Calculated properties

r2SCAN predicts that trigonal SrZn$_2$P$_2$ (P$\bar{3}$m1) has an ε$_∞$ (r2SCAN) of 9.52. r2SCAN gives monoclinic Ca$_4$CdO$_5$ (C2/m) an ε$_∞$ (r2SCAN) of 3.81. r2SCAN gives minyulite (KAl$_2$(PO$_4$)$_2$F·4H$_2$O) an ε$_∞$ (r2SCAN) of 2.36. r2SCAN gives zinc-blende magnesium selenide (F$\bar{4}$3m) an ε$_∞$ (r2SCAN) of 4.24. In experiments on MgSe (rock-salt, Fm-3m), the electronic permittivity is 5.95. r2SCAN gives orthorhombic RbLiPbO$_3$ (Cmcm) an ε$_∞$ (r2SCAN) of 3.80. r2SCAN predicts that orthorhombic BaIn$_4$Se$_7$ (Pmn2$_1$) has an ε$_∞$ (r2SCAN) of 5.95. r2SCAN gives ilmenite-type ZnSnO3 (R-3) an ε$_∞$ (r2SCAN) of 4.25. r2SCAN gives orthorhombic ZnAlON (Pmc2$_1$) an ε$_∞$ (r2SCAN) of 4.17. r2SCAN gives antifluorite lithia an ε$_∞$ (r2SCAN) of 2.74. As measured, it has an electronic permittivity of 2.68 (infrared reflectivity). r2SCAN predicts that orthorhombic KGe$_3$As$_3$ (Pnma) has an ε$_∞$ (r2SCAN) of 10.24. r2SCAN predicts that monoclinic Ga$_2$Si$_2$O$_7$ (P2$_1$/c) has an ε$_∞$ (r2SCAN) of 3.04. r2SCAN predicts that HgCd7Te8 (F-43m) has an ε$_∞$ (r2SCAN) of 8.12. r2SCAN predicts that monoclinic SrGa$_2$O$_4$ (strontium gallate) (C2) has an ε$_∞$ (r2SCAN) of 3.18. r2SCAN predicts that tetragonal Ba$_3$In$_2$O$_6$ (I4/mmm) has an ε$_∞$ (r2SCAN) of 4.24. r2SCAN gives orthorhombic Cu$_2$MgSiSeS$_3$ (Pmn2$_1$) an ε$_∞$ (r2SCAN) of 6.32. r2SCAN gives hexagonal CsDyO$_2$ (P6$_3$/mmc) an ε$_∞$ (r2SCAN) of 3.87.